DFT results

ordered Ge0.5Si4.5C2 [Cm, No. 8], +0.5% biaxial strain in the (100) plane / DFT-PBEsol / theoretical electronic band gap: 0.0 eV
ordered Ge0.25Si0.75 [Fmm2, No. 42] / PBEsol+SOC / theoretical electronic band gap: 0.0 eV
intermetallic CuCoNi2 [P-6m2, No. 187] / DFT-PBEsol / free-carrier plasma energy in the c direction: 6.023 eV / direction-averaged ρλ: 5.835 10⁻¹⁶ Ω m² / (ρλ)_ab: 5.546 10⁻¹⁶ Ω m² / out-of-plane (c-axis) ρλ product: 6.514 10⁻¹⁶ Ω m²
NaICl2 [R-3m, No. 166] / DFT (LDA) (remark: doubtful) / lowest zone-center optical phonon frequency (negative if imaginary): -25.36 cm-1
ordered Sn0.75Ge0.25O2 [Immm, No. 71] / MACE-MPA-0 (machine-learned potential) / V/N: 12 Å³ per atom
β-InSe [P63/mmc], +1.5% biaxial strain in the (0001) plane, other dimensions held / optB86b-vdW (remark: doubtful: the gap is so narrow that the bands may be crossed or inverted) / theoretical minimum direct band gap: 0.075 eV [experiment: unstrained InSe (P63/mmc): band gap = 1.34 eV (single crystal, 17 K, optical absorption edge)]
tungsten vanadium nitride W4VN5 [I4/m, No. 87], at 4.5 GPa / DFT-PBE (remark: doubtful) / net spin moment: 0.2 μ_B/atom
intermetallic CoRu3 [R-3m, No. 166], on the lattice of CoCu3 / TPSS / D(E) averaged from about 0.2 eV below to about 0.2 eV above EF: 1.175 states/eV per atom / average electron speed at the Fermi level: 4.749 10⁵ m/s
Mo3ReS4Se4 [P3m1, No. 156], at 4 GPa / PBE+D3(BJ) / lattice parameter a: 3.157 Å / lattice constant c: 23.91 Å / ρ: 7.387 g cm⁻³ / average nearest-neighbor distance: 2.437 Å / shortest Mo–neighbor distance in the first coordination shell: 2.387 Å / longest Mo bond length in the first coordination shell: 2.506 Å
wolframite-type nickel(II) tungstate, +0.75% biaxial strain in the (001) plane / DFT-PBE / net spin moment: 0.3 μ_B/atom
RbCu4S3 [P4/mmm], +3.6% shear strain between [110] and [001] / DFT-PBE / D(E) averaged from about 0.2 eV below to about 0.2 eV above EF: 0.518 states/eV per atom / energy relative to the unstrained structure: 1.347 meV per atom / shear stress component: 0.659 GPa
anti-K2NiF4-type Sr4P2O / DFT-r2SCAN / ρ: 3.838 g cm⁻³ / average nearest-neighbor distance: 2.699 Å / lattice parameter a: 4.814 Å / lattice constant c: 16.00 Å / average distance from the P site to its 9 nearest neighbors: 3.315 Å [experiment: a = 4.794 Å]
YTaP2Cl2 [R-3m], at 6 GPa / PET-OMat-S (machine-learned potential) / V/N: 19 Å³ per atom
CaCd2ZnO4 [Amm2] / r²SCAN+D4 / me*: 0.20 m0
zinc-blende gallium(III) arsenide [F-43m, No. 216], +2% biaxial strain in the (001) plane / GFN1-xTB (tight binding) / lowest zone-center optical phonon frequency (negative if imaginary): 204.5 cm-1
tungsten antimonide WSb [P6_3/mmc, No. 194] / RPBE / theoretical electronic band gap: 0.0 eV
intermetallic Au7Ag3Sn2Bi3 [P3m1, No. 156], at 6 GPa / optB88-vdW / D(E) averaged from about 0.4 eV below to about 0.4 eV above EF: 0.335 states/eV per atom
ordered W0.8Mo0.2 [R-3m, No. 166], +1% biaxial strain in the (0001) plane / PET-OMAD-S (machine-learned potential) / energy relative to the unstrained structure: 4.382 meV per atom / average of the two in-plane principal stresses (tension taken as positive): 4.458 GPa
ordered Ga0.25Al0.75As [Amm2, No. 38] / DFT-PBEsol (remark: without LO-TO splitting) / top zone-centre optical mode: 376 cm-1
ScGaAl2O6 [R3], +4.5% biaxial strain in the (0001) plane / CHGNet 0.3.0 (machine-learned potential) / V/N: 10 Å³ per atom
GeSi2N4 [R3m, No. 160], -1.5% uniaxial strain along [0001] / PET-OMat-S (machine-learned potential) / energy relative to the unstrained structure: 4.057 meV per atom / uniaxial stress (tension positive): -9.626 GPa
PbGe3Si2N8 [Pm, No. 6], -3.6% uniaxial strain along [010] / PBE+D3 / theoretical electronic band gap: 1.0 eV
silver aluminium telluride (AgAlTe2) [I-42d, No. 122], -0.8% biaxial strain in the (001) plane / DFT-PBE / directionally averaged hole effective mass (harmonic mean): 0.249 m0 / energy relative to the unstrained structure: 0.596 meV per atom / average of the two in-plane principal stresses (tension taken as positive): -0.377 GPa
cesium sodium gold chloride Cs2NaAuCl6 [I4/mmm, No. 139], +2.4% biaxial strain in the (110) plane / PBE+D3(BJ) / energy relative to the unstrained structure: 3.583 meV per atom / average of the two in-plane principal stresses (tension taken as positive): 0.724 GPa